Calculated properties

crystal & space group & system & functional & remark & result & experiment \\
\hline
monoclinic Pb$_8$S$_5$SeTe$_2$ & P2/m, no. 10 & neutral Te on the S site (site 3 of 3), supercell size: 32 atoms & HSE06 & - & calculated widest DOS gap near the Fermi level E$_F$ 0.579 eV; calculated energy separation between the highest filled and lowest empty states 0.579 eV & - \\
orthorhombic Mg$_2$Zn$_5$O$_7$ & Imm2, no. 44 & Al atom occupying a Zn lattice site (site 1 of 3), sublattice concentration 1/10 & HSE06 & - & calculated widest DOS gap near the Fermi level E$_F$ 2.381 eV; calculated energy separation between the highest filled and lowest empty states 0.000 eV & - \\
plumboselite (Pb$_3$SeO$_5$) & - & Te atom occupying a Se lattice site, sublattice concentration 1/4 & MS-PBEl & - & calculated widest DOS gap near the Fermi level E$_F$ 2.716 eV; calculated energy separation between the highest filled and lowest empty states 2.716 eV & - \\
Rb3KS2 & P-4m2 & - & PBEsol+D3(BJ) & - & calculated widest DOS gap near the Fermi level E$_F$ 1.931 eV; calculated energy separation between the highest filled and lowest empty states 1.931 eV & - \\
monoclinic Cu₂ZnGeS₃Te & Cm, #8 & neutral Zn on the Te site (Zn(Te)), 32 atoms per supercell & HSE06 & - & calculated widest DOS gap near the Fermi level E$_F$ 0.644 eV; calculated energy separation between the highest filled and lowest empty states 0.644 eV & - \\
MgInF5 & C2/c & neutral Mg interstitial, 28-atom cell & PBEsol & - & calculated widest DOS gap near the Fermi level E$_F$ 2.393 eV; calculated energy separation between the highest filled and lowest empty states 2.393 eV & - \\
monoclinic MgPbSSe & P2/m, no. 10 & Te atom occupying a Se lattice site, sublattice concentration 1/8 & HSE06 & - & calculated widest DOS gap near the Fermi level E$_F$ 1.254 eV; calculated energy separation between the highest filled and lowest empty states 1.254 eV & - \\
triclinic In$_2$Ga$_2$SnO$_8$ & P$\bar{1}$, no. 2 & Al atom occupying an In lattice site, sublattice concentration 1/4 & r2SCAN-L & - & calculated widest DOS gap near the Fermi level E$_F$ 1.821 eV; calculated energy separation between the highest filled and lowest empty states 1.821 eV & - \\
rhombohedral BiFeO$_3$ & - & Sb atom occupying a Fe lattice site, sublattice concentration 1/8 & r2SCAN & - & calculated widest DOS gap near the Fermi level E$_F$ 1.479 eV; calculated energy separation between the highest filled and lowest empty states 0.000 eV & - \\
monoclinic NaYPO$_4$F & C2/m, no. 12 & Ca atom occupying an Y lattice site, sublattice concentration 1/4 & HSE06 & - & calculated widest DOS gap near the Fermi level E$_F$ 5.985 eV; calculated energy separation between the highest filled and lowest empty states 1.132 eV; total spin moment m$_s$ of the cell 1 μ_B; highest spin magnetic moment among all atomic sites 0.449 μ_B & - \\
rhombohedral MgIn$_2$SnO$_6$ & R3, no. 146 & neutral Xe interstitial, supercell size: 40 atoms & GW (G0W0 from r2SCAN) & - & calculated widest DOS gap near the Fermi level E$_F$ 3.013 eV; calculated energy separation between the highest filled and lowest empty states 3.013 eV & - \\
Zn3GaAlN4 & Cc & Ge substituting for Al, 16.7% Ge & r2SCAN & - & calculated widest DOS gap near the Fermi level E$_F$ 1.039 eV; calculated energy separation between the highest filled and lowest empty states 0.000 eV & - \\
pyrochlore Gd$_2$Sn$_2$O$_7$ & - & Si atom occupying a Sn lattice site, sublattice concentration 1/8 & HSE06 & - & calculated widest DOS gap near the Fermi level E$_F$ 4.496 eV; calculated energy separation between the highest filled and lowest empty states 4.496 eV; total spin moment m$_s$ of the cell 56 μ_B; highest spin magnetic moment among all atomic sites 6.926 μ_B & undoped Gd2Sn2O7 (Fd-3m): band gap = 4.9 eV (experimental value quoted from Pei et al.) \\
monoclinic In$_8$Te$_3$Se$_3$S$_2$ & Pm, no. 6 & Ga atom occupying an In lattice site (site 7 of 8), sublattice concentration 1/16 & HSE06+D3(BJ) & - & calculated widest DOS gap near the Fermi level E$_F$ 1.076 eV; calculated energy separation between the highest filled and lowest empty states 1.076 eV & - \\
trigonal AgAlS$_2$ & P3m1, no. 156 & - & HSE06 & - & calculated widest DOS gap near the Fermi level E$_F$ 2.849 eV; calculated energy separation between the highest filled and lowest empty states 2.849 eV & AgAlS2 (chalcopyrite, I-42d): band gap = 3.13 eV \\
rhombohedral LaZnPO & R$\bar{3}$m, no. 166 & Mg atom occupying a Zn lattice site, sublattice concentration 1/8 & HSE06 & - & calculated widest DOS gap near the Fermi level E$_F$ 2.135 eV; calculated energy separation between the highest filled and lowest empty states 2.135 eV & undoped LaZnPO (phase not stated): optical gap = 1.7 eV (direct allowed; weak absorption tail below 3 eV, assigned with bulk data and calculations, optical absorption) \\
SiGeO4 & Cmmm & V substituting for Si, 1 in 4 & r2SCAN & doubtful & calculated widest DOS gap near the Fermi level E$_F$ 1.252 eV & - \\
rhombohedral SnGe$_3$Si$_2$N$_8$ & R$\bar{3}$m, no. 166 & neutral vacancy on the Si sublattice, supercell size: 56 atoms & DSH & - & calculated widest DOS gap near the Fermi level E$_F$ 1.178 eV; calculated energy separation between the highest filled and lowest empty states 0.526 eV; total spin moment m$_s$ of the cell 4 μ_B; highest spin magnetic moment among all atomic sites 0.658 μ_B & - \\
LiFeSi$_2$O$_6$ pyroxene & C2/c, no. 15 & Mn atom occupying a Fe lattice site, sublattice concentration 1/4 & mBEEF & not the ground state; doubtful & calculated widest DOS gap near the Fermi level E$_F$ 0.958 eV & - \\
orthorhombic Mg$_2$Cd$_2$ZnS$_5$ & Imm2, no. 44 & Te atom occupying a S lattice site (site 5 of 5), sublattice concentration 1/15 & DD-r2SCANH & - & calculated widest DOS gap near the Fermi level E$_F$ 3.403 eV; calculated energy separation between the highest filled and lowest empty states 3.403 eV & - \\
rhombohedral Cd$_2$InSbO$_6$ & R3, no. 146 & Zn atom occupying a Cd lattice site (3-fold site), sublattice concentration 1/6 & M05-2X & - & calculated widest DOS gap near the Fermi level E$_F$ 6.077 eV; calculated energy separation between the highest filled and lowest empty states 6.077 eV & - \\
tetragonal MgCd$_6$ZnSe$_8$ & P$\bar{4}$2m, no. 111 & - & DSH & - & calculated widest DOS gap near the Fermi level E$_F$ 2.300 eV; calculated energy separation between the highest filled and lowest empty states 2.300 eV & - \\
B4PAsSb2 & Pmm2 & Te substituting for As, 1 in 8 & HSE06 & - & calculated widest DOS gap near the Fermi level E$_F$ 0.737 eV; calculated energy separation between the highest filled and lowest empty states 0.000 eV & - \\
cubic Ca$_2$Sn & Fm$\bar{3}$m, no. 225 & Si atom occupying a Sn lattice site, sublattice concentration 1/8 & vdW-DF-C09 & - & calculated widest DOS gap near the Fermi level E$_F$ 1.089 eV; calculated energy separation between the highest filled and lowest empty states 1.089 eV & undoped Ca2Sn (PbCl2 type, Pnma): band gap = 0.9 eV \\